DFT results

Compound & Space group & Case & measured & Functional & Remark & Result \\
\hline
BaCu$_2$Se$_2$ & Pnma, #62 & - & - & r2SCAN's bands fitted to HSE06's (with spin-orbit coupling) & - & HSE06+SOC band gap of the bands used 1.69 eV \\
cubic BaMoO$_3$ & - & - & - & r²SCAN & - & largest atom-resolved magnetic moment 0.82 Bohr magnetons; μ$_{0M}$ 0.00 T; magnitude of the spin polarization at the Fermi level 0.00 %; min(E$_{non}$-FM) − E$_{FM}$ -112 meV per magnetic atom \\
Ta$_3$B$_2$ & P4/mbm, #127 & - & - & r2SCAN, for the best-conducting or the mean polarisation & above a zero of ε1 at 1.50 eV that is too damped to count & lowest plasmon energy (best-conducting or mean polarization) 23.21 eV \\
Ir$_2$CrTiB$_2$ & P$\bar{6}$2m, no. 189 & gap: HSE06 & - & Meep, on r2SCAN & - & mask-induced best-focus difference between two pitches 8.5 nm; contrast of the reticle's dense line/space pattern 93.3 % \\
Ba$_2$Ti$_{11}$O$_{24}$ & P1, #1 & - & - & r2SCAN+rVV10 & - & mass per unit volume 4.43 g/cm3; energy relative to competing phases 34 meV per atom; cohesive energy (E$_{coh}$) 6.82 eV atom⁻¹ \\
Sc3HfN4 & Cmmm & - & - & r²SCAN & - & width of the transparency window above the lowest plasmon 0.86 eV; width of the photon-energy interval showing hyperbolic behaviour 0.00 eV; C* value in CIELAB colour space 32; lightness L* 34; CIELAB a* -1; b* -32 \\
CaSi$_6$N$_8$ & Imm2, #44 & - & - & r²SCAN & - & enthalpy of formation -1.26 eV atom⁻¹ \\
Sm$_3$CuGeS$_7$ & P6$_3$, #173 & - & - & r2SCANh & - & total (electronic + ionic) dielectric constant 14.7 \\
kotulskite (PdTe) & P6$_3$/mmc, #194 & - & resistivity 61.7 μΩ cm (NiAs-type hexagonal, single crystal, 300 K, four-probe resistivity) & the Boltzmann equation for a metal (on r2SCAN's electron-phonon coupling, with PBEsol's spin-orbit correction) & - & r2SCAN electron mean free path at 300 K, including any spin-orbit correction 4.0 nm; intrinsic (phonon-limited) resistivity ρ at 300 K 34.49 uOhm cm; r2SCAN resistivity of a square wire of width 8 nm at 300 K, including any spin-orbit correction 39.0 uOhm cm; Drude relaxation time at 300 K (r2SCAN, with any spin-orbit correction) 5.0 fs; maximum-to-minimum directional resistivity ratio from r2SCAN with any spin-orbit coupling correction 1.45; electrical resistivity due to phonon scattering at 300 K in the direction of highest conductivity (r²SCAN plus any spin-orbit coupling correction) 27.40 uOhm cm \\
ZnTaO$_3$ & P$\bar{1}$, #2 & - & - & HSE & - & calculated E$_g$ (direct) 2.95 eV \\
chalcopyrite LiAlTe$_2$ & - & - & - & evGW0 & - & calculated band gap E$_g$ 3.93 eV \\
Ce5Hf2O12 & C2/m & (11-1) surface & - & r²SCAN & - & vacuum work function 2.45 eV \\
Pd$_{21}$Ge$_8$ & I4$_1$/a, #88 & - & - & r2SCAN+rVV10 & - & net magnetic moment μ 0.00 μB per atom \\
Ag$_2$ZnGeSe$_2$S$_2$ & Pmn2$_1$, #31 & - & - & r²SCAN & - & calculated band gap E$_g$ 0.87 eV \\
Ni$_2$MnTe$_3$ & P2$_1$/m, #11 & - & - & r2SCAN+rVV10, from the optical spectrum & - & plasma frequency ω$_p$ of the free electrons 2.74 eV \\
ilmenite NaBiO3 & R-3 & - & - & r²SCAN & - & phonon thermal conductivity κ$_{ph}$ in the direction where it is highest, from the Boltzmann equation with r2SCAN at 300 K 6.53 W/m-K \\
ScTiSb & P4/nmm, #129 & - & - & r²SCAN & - & mass per unit volume 5.66 g/cm3; energy relative to competing phases -17 meV per atom; cohesive energy (E$_{coh}$) 4.57 eV atom⁻¹; density of states at the Fermi level 0.73 per eV per atom \\
ScCrOS$_2$ & Pnma, #62 & - & - & r²SCAN & - & calculated band gap E$_g$ 1.71 eV \\
HgCd3S4 & P-43m & (210) surface & - & r2SCAN+rVV10 & - & E$_{surf}$ 0.58 J/m^2 \\
Sm$_2$MgTiO$_6$ & P2$_1$/c, #14 & - & - & r2SCAN+U & 4f moments left out & net magnetic moment μ 0.00 μB per atom \\
Mg$_5$Cd$_6$ & Cmmm, #65 & - & - & r²SCAN & - & ω$_p$,mid/ω$_p$,max (principal values) 0.98; planar-surface α$_s$ 16 %; visible light transmission (VLT) at 10 nm film thickness 16.3 %; Q$_{LSP}$ (−ε′/ε″) at 555 nm 1.97; reflectance at 555 nm 85 %; ΔR between polarizations at 555 nm 2 points \\
zinc-blende ZnO & - & - & ZnO (P63mc): thermal conductivity 54 W/(m K) (single crystal, along c, 300 K); ZnO (wurtzite, P63mc): thermal conductivity 60 W/(m K) (in the basal plane) & r²SCAN & - & κ$_L$ along a at 300 K (BTE, r2SCAN) 53.18 W/m-K; lattice thermal conductivity along the b axis at 300 K (BTE, r2SCAN) 53.18 W/m-K; κ$_L$,c(300 K) from DFT (r2SCAN) + phonon BTE 53.18 W/m-K; cutoff MFP giving half of the total lattice thermal conductivity at 300 K by the BTE with the r2SCAN meta-GGA 122.6 nm; isotope-pure κ$_{ph}$ at T = 300 K, averaged over directions (BTE, r2SCAN) 59.76 W/m-K; relative weight of four-phonon processes in the scattering of heat-conducting phonons at 300 K (r2SCAN Boltzmann transport) 13.5 % \\
HfVO4 & P2/c & temperature: 300 & - & Boltzmann equation in r2SCAN+U & - & mean relative phonon linewidth at 300 K (r2SCAN+U) 1.9 %; relative contribution of phonon coherences to the lattice thermal conductivity at 300 K (BTE, r2SCAN+U) 5.23 % \\
Mg$_2$CdZn$_2$Se$_5$(100) & Cmc2$_1$, #36 & - & - & r2SCAN+rVV10 & - & E$_{surf}$ 0.47 J/m^2 \\
CdBeS2 & Pna21 & - & - & Boltzmann equation in r2SCAN & - & wave-like tunneling fraction of the lattice thermal conductivity at 300 K from the Boltzmann transport equation with r2SCAN 1.97 %; max-to-min anisotropy ratio of the phonon thermal conductivity at 300 K from r²SCAN BTE calculations 1.20; κ$_{lat}$ along the lowest-conductivity axis (T = 300 K, BTE, r²SCAN) 6.98 W/m-K; r2SCAN BTE mode-averaged phonon linewidth normalized by frequency at 300 K 1.19 %; average lattice thermal conductivity at 300 K (r2SCAN) 7.67 W/m-K \\
W$_3$Si$_4$ & I4/mmm, #139 & - & - & the bands' velocities (r2SCAN, with PBEsol's spin-orbit correction) & - & plasma frequency (r2SCAN, with any SOC correction) 2.55 eV \\
Li$_7$W$_5$O$_{16}$ & P1, #1 & - & - & HSE06, on the structure from r2SCAN+U+rVV10 & - & high-frequency dielectric constant 4.85 \\
LaBN2 & P-1 & - & - & DD-r2SCANH with spin-orbit coupling & - & calculated band gap E$_g$ 3.57 eV \\
Li$_3$CuF$_6$ & R$\bar{3}$, #148 & - & - & HSE & with a line 96% as strong at 319 cm⁻¹ & HSE06 frequency of the most intense IR mode 494 cm-1 \\
CaHoV2O6 & Pc & - & - & r2SCAN+U & - & cell volume per atom 10.9 Å³ per atom \\
ordered Hf$_{0.5}$Zr$_{0.5}$S$_3$ & Pm, #6 & - & - & r2SCAN+rVV10 & - & enthalpy of formation -1.42 eV atom⁻¹ \\
CsRbSe$_5$ & P2$_1$2$_1$2$_1$, #19 & - & - & a fit to the RPA's screening (on r2SCAN's bands) & - & inverse screening length μ 1.15 Å⁻¹ \\